DFT results

Q: What does DFT-r2SCAN give for the Cd2GeTe4(100) surface in I-4, tetragonal?
A: The VBM depth below vacuum is 5.0 eV.

Q: What does DFT-r2SCAN give for Ba8Hf3Ta4O24 in Cmmm, orthorhombic?
A: The formation enthalpy is -3.4 eV/atom.

Task: estimate the an optimally tuned hybrid (PBE-based) result for InTe in P-6m2, hexagonal.
Answer: tuned amount of Fock exchange in the short range 30.4 % and second central moment of the Wannier function used in the tuning procedure 3.67 Å²

Q: What does SCAN give for Tl2Mg12Cd4InAlSe18 in Pm, monoclinic?
A: The magnetic moment per atom is 0.0 μB/atom.

Task: estimate the an estimate of Ce³⁺'s light (PBEsol ΔSCF and a learned potential's force constants) result for Li4BaSrCaSi2N6 in P1, triclinic.
Answer: estimated ΔE_Stokes(Ce³⁺) 0.47 eV and estimated bandwidth of each component of the Ce³⁺ emission doublet at 300 K 285 meV

Q: What does DFT-r2SCAN give for the Mg2VB5(110) surface in Cmcm, orthorhombic?
A: The γ_surf is 2.2 J/m^2.

Q: What does DFT-r2SCAN give for SrNdGaO4 in P4/nmm, tetragonal?
A: The density is 6.29 g/cm^3 and the signed distance to the hull of all other phases (positive above) is 26 meV/atom.

Task: estimate the DFT-r2SCAN result for the BeAl2C2(01-15) surface in R3m, rhombohedral.
Answer: γ_surf 2.1 J/m^2